First-principles data

Within RPBE, tetragonal tungsten germanide WGe2 [I4/mmm] is found to have a V/N of 15.7 A^3/atom.

MgPt3N3F3 [Pm] (-1% biaxial strain in the (001) plane) was studied in GGA-PBE, where its V/N equals 13.7 A^3/atom.

Within GGA-PBEsol, monoclinic HfNb intermetallic [C2/m] is found to have a V/N of 19.6 A^3/atom.

Within GFN1-xTB (tight binding), rutile TiO2 [P42/mnm] (+3% biaxial strain in the (001) plane) (remark: doubtful) is found to have an effective mass of electrons of 1.18 m_e. When unstrained TiO2 (anatase, I41/amd) is measured, the electron mass is 1 m_e (smallest effective mass, slightly oxygen-deficient).

monoclinic gallium aluminum nitride Ga5AlN6 [Cm] was studied in GGA-PBE, where its harmonic average of the effective mass of holes over crystal directions equals 0.446 m_e.

Within GGA-PBEsol, hexagonal magnesium sulfide MgS [P63mc] (pressure: 4.5 GPa) is found to have a V/N of 21.1 A^3/atom. In the lab, MgS (Fm-3m) at ambient pressure shows a volume of 17.61 Å³/atom (diffraction).

cubic O2Si [Fd-3m] (uniaxially strained by +3.6% along [001]) was studied in GGA-PBEsol, where its theoretical smallest valence-to-conduction band gap at the same k-point equals 5.381 eV. Measurements on unstrained O2Si (P42/mnm) find an optical gap of 8.75 eV (single crystal, 290 K, optical absorption threshold).

Within GGA-PBE, TiNb3C2N2 [P-6m2] is found to have an elastic constant C33 of 589.4 GPa and an elastic constant C44 of 64.01 GPa.

A sheet of TaWS2Se2 (+1.6% uniaxial strain in its plane, at right angles to a shortest lattice vector) was studied in GGA-PBEsol (remark: doubtful), where its E_vac − E_F equals 5.62 eV.

A two-dimensional crystal of vanadium molybdenum oxide VMoO5 was studied in r²SCAN (remark: doubtful), where its magnetization M equals 0.14 μB/atom.

zinc-blende GeSi was studied in optB88-vdW, where its bulk elastic modulus equals 73 GPa.

Within HSE06@PBE, trigonal indium aluminum antimonide InAlSb2 [P3m1] (shear strain of +3.6% between the [11-20] and [0001] directions) is found to have a theoretical band-gap energy of 1.04 eV.

Within vdW-DF2, enargite AsCu3S4 ((001) biaxial strain, ε = -1.5%) is found to have a V/N of 20.6 A^3/atom. In experiments on unstrained AsCu3S4 (Pmn21), the volume is 18.37 Å³/atom (diffraction).

A two-dimensional crystal of SSn2Te7W2 was studied in DFT-LDA, where its DOS within ~0.2 eV of E_F equals 0.453 states/eV per atom.

trigonal Al3AsSb2 [P3m1] was studied in GGA-PBE, where its theoretical band-gap energy equals 0.45 eV.

VS2 [P-3m1] was studied in PBE+D3(BJ), where its minimum optical phonon frequency ω_min at the Γ point (imaginary modes negative) equals 256.6 cm-1.

rhombohedral scandium copper selenide ScCu3Se3 [R-3] was studied in PBE0, where its theoretical smallest valence-to-conduction band gap at the same k-point equals 2.508 eV.

Within PET-OMat-S (machine-learned potential), Ge5Si [P3m1] (at 1.5 GPa) (remark: without LO-TO splitting) is found to have a highest Γ-point phonon frequency of 388 cm-1.

A two-dimensional crystal of copper tin oxide CuSnO2 (+0.75% in-plane biaxial strain) was studied in r²SCAN (remark: doubtful), where its E_vac − E_F equals 5.12 eV.

Within GGA-PBEsol, FeCoPd [Imm2] is found to have an E_form of 0.06 eV atom⁻¹.

orthorhombic O4PTa [Cmcm] was studied in GGA-PBE, where its E_form equals -2.10 eV atom⁻¹.

Within PW91, orthorhombic CoAg3 intermetallic [Cmmm] is found to have a magnetization M of 0.42 μB/atom.

Within GGA-PBE, rhombohedral WMoZn12 intermetallic [R-3m] (remark: doubtful) is found to have a DOS within ~0.4 eV of E_F of 0.372 states/eV per atom and a spin polarisation in the vicinity of the Fermi level of -12.50 %.

tetragonal gallium aluminum phosphide GaAl2P3 [I-4m2] (+2% (100) biaxial strain, out-of-plane dimension fixed) was studied in rSCAN, where its harmonic average of the effective mass of holes over crystal directions equals 0.319 m_e, its E_strain equals 10.68 meV/atom and its mean in-plane stress (negative in compression) equals 4.110 GPa.

Within PBE0, tetragonal sodium copper oxide NaCuO [I4/mmm] ((001) biaxial strain, ε = +2%) is found to have a theoretical band-gap energy of 3.41 eV.

Li2AgBi [Fm-3m] (on the lattice of Li2AgSn) was studied in GGA-PBEsol, where its bulk elastic modulus equals 67 GPa.

monoclinic tin germanide SnGe [C2/m] ((010) biaxial strain, ε = +3%) was studied in GGA-PBEsol (remark: doubtful), where its ⟨v_F⟩ equals 9.476 10⁵ m/s.

Within DFT-LDA, Sr2TiMnO6 [P4/mmm] (-1% uniaxial strain along [100]) (remark: not the ground state; doubtful) is found to have a DOS within ~0.2 eV of E_F of 0.114 states/eV per atom and a spin polarisation in the vicinity of the Fermi level of 85.89 %.

Within rev-vdW-DF2, MgPbO2 [P4mm] is found to have an effective mass of electrons of 0.39 m_e.

scheelite-type AgO4Tc (uniaxially strained by +1% along [001]) was studied in r²SCAN (remark: doubtful), where its harmonic average of the effective mass of holes over crystal directions equals 2.073 m_e.

Within GFN1-xTB (tight binding), CaIrO3-type Ga2O3 is found to have a V/N of 10.3 A^3/atom. Experimentally, Ga2O3 (C2/m) has a volume of 10.44 Å³/atom (273 K, diffraction).

Within DFT-LDA, Co5Ni [P2/m] is found to have a magnetization M of 1.41 μB/atom.